Calculated properties

crystal  symmetry  system  theory  remark  result  measured
lead chloride (PbCl2)  -  2D sheet, uniaxial Δa/a_0 = +0.5%, with a the shortest lattice vector  PW91  -  computed band gap 3.06 eV  -
boron nitride (BN)  P-6m2, no. 187  (0001) biaxial strain, ε = +1.5%  rev-vdW-DF2  -  lattice parameter a 2.548 Å; c-axis lattice parameter 6.481 Å; ρ 2.261 g/cm³; mean nearest-neighbor separation 1.471 Å; shortest B–neighbor distance in the first coordination shell 1.471 Å; distance from B to its farthest first-shell neighbor 1.471 Å  unstrained BN (zincblende, F-43m): density 3.45 g/cm³ (298 K); unstrained BN (α-BN, graphite type, P-6m2): a = 2.504, c = 6.674 Å
Na2LiAsO4  P-6m2, no. 187  using the Na2LiSbO4 cell parameters  DFT-PBE  -  mean nearest-neighbor separation 2.026 Å; average distance from the As site to its 5 nearest neighbors 1.943 Å  -
In2Ga3TlSb6  Pmm2  -  PET-OMat-S (machine-learned potential)  -  enthalpy of formation -0.07 eV atom⁻¹  -
GdFeGa2  Cmmm, no. 65  -  DFT-PBE  -  average volume per atom 19.1 Å³ per atom  -
aluminum arsenide (AlAs)  -  -3% uniaxial strain parallel to [111]  DFT-PBEsol  -  average volume per atom 22.5 Å³ per atom  unstrained AlAs (F-43m): volume 22.67 Å³/atom (diffraction)
BaPbHf2O6  P4/mmm, no. 123  -  DFT-PBEsol  -  average volume per atom 14.1 Å³ per atom  -
HfZrCN  P4/mmm, no. 123  -  PW91  -  enthalpy of formation -1.43 eV atom⁻¹  -
α-manganese sulfide  -  -  PET-OMat-S (machine-learned potential)  not the ground state; without LO-TO splitting  highest-frequency Γ mode without LO–TO splitting 259 1/cm  highest zone-centre phonon 185 cm⁻¹ (rock salt, infrared reflectance)
TaVSe2  R-3m, no. 166  -  SevenNet-l3i5 (machine-learned potential)  doubtful: it relaxed to a cell whose proportions differ from the given one's by over 8%  bulk modulus 92 GPa  -
ordered Cd0.5Zn0.5Te  P-4m2, no. 115  (110) biaxial strain, ε = +2.4%  PBE0@PBE  -  computed lowest direct bandgap 2.199 eV  -
B8 iron(II) oxide  P63/mmc, no. 194  +1.5% uniaxial strain parallel to [11-20]  DFT-PBE  -  total magnetic moment per atom 0.00 μ_B/atom  -
Sr2TiMoTe6  P-3m1, no. 164  -  DFT-PBE  -  computed band gap 0.00 eV  -
InAlPAs  Pmm2  +1% uniaxial strain along [001]  DFT-PBE  -  computed band gap 1.05 eV  -
LiSbSe2  Cm, no. 8  biaxially strained by +3% in the (001) plane, cell otherwise fixed  PBE+D3  -  computed lowest direct bandgap 0.157 eV  -
CoZnO2  P3m1  spins alternating (10-10) planes  DFT-PBE  -  largest local magnetic moment (spin contribution) 2.251 Bohr magnetons  -
Ba2RuNbO6  P4/mmm, no. 123  (110) biaxial strain, ε = -1.5%  SevenNet-l3i5 (machine-learned potential)  -  average volume per atom 13.6 Å³ per atom  -
wurtzite MgO  P63mc  +2.25% shear strain between [1-100] and [11-20]  rigid-ion Morse (force field)  -  energy relative to the unstrained structure 0.524 meV/atom; shearing stress (τ) 0.620 GPa  -
ordered RuCo2In0.5Al0.5  R-3m, no. 166  -  DFT-PBE  -  enthalpy of formation 0.04 eV atom⁻¹  -
tungsten disulfide (WS2)  -  2D sheet, under an in-plane biaxial strain of +1%  DFT-PBEsol  -  energy relative to the unstrained structure 2.982 meV/atom; avg. in-plane σ_2D (tension > 0) 1.791 N/m  -
corundum vanadium sesquioxide  -  +2.4% uniaxial strain parallel to [0001]  DFT-PBEsol  -  average lateral strain -0.903 %  -
TaMoIr2  P4/mmm, no. 123  -  MACE-MPA-0 (machine-learned potential)  -  enthalpy of formation -0.42 eV atom⁻¹  -
Li2FeCoP2  P-4m2, no. 115  (001) biaxial strain, ε = +1%  r2SCAN+rVV10  doubtful: the average over energy may be far from the value at the Fermi level itself, and can even change the other way  DOS near E_F (about ±0.2 eV) 0.217 states/eV per atom  -
MoCu3  P-6m2  -  DFT-PBE  -  average volume per atom 13.1 Å³ per atom  -
Hg2SSe  Cm  -  PET-OMat-S (machine-learned potential)  -  modulus of rigidity (Hill average) 14.62 GPa; Young's modulus (Voigt–Reuss–Hill average) 39.54 GPa  -
RuSb4  P21/c  -  DFT-r2SCAN  -  ρ 7.679 g/cm³; mean nearest-neighbor separation 2.681 Å; lattice parameter a 5.699 Å; cell length b 5.656 Å; c-axis lattice parameter 8.025 Å; angle between the a and c axes of the conventional cell 100.5 degrees  -
8H-zinc sulfide  P63mc, no. 186  (10-10) biaxial strain, ε = -0.5%  Stillinger-Weber (force field)  -  average volume per atom 19.7 Å³ per atom  unstrained ZnS (8-layer polytype, P63mc): volume 19.71 Å³/atom (diffraction)
TaW2MoP4  Cm, no. 8  (001) biaxial strain, ε = -0.8%  PET-OMAD-S (machine-learned potential)  -  average volume per atom 14.3 Å³ per atom  -
SrCdPF  P4/nmm, no. 129  -  WC  -  average volume per atom 19.5 Å³ per atom  -
LiPbTiH6  P4/nmm, no. 129  -  PET-OMat-S (machine-learned potential)  -  average volume per atom 11.6 Å³ per atom  -
ordered Hf0.5Zr0.5WMo  Imm2, no. 44  at 9 GPa  PET-OMAD-S (machine-learned potential)  -  average volume per atom 17.1 Å³ per atom  -
21R-SiC  R3m  -  GFN1-xTB (tight binding)  -  average volume per atom 11.3 Å³ per atom  SiC (P3m1): volume 10.35 Å³/atom (diffraction)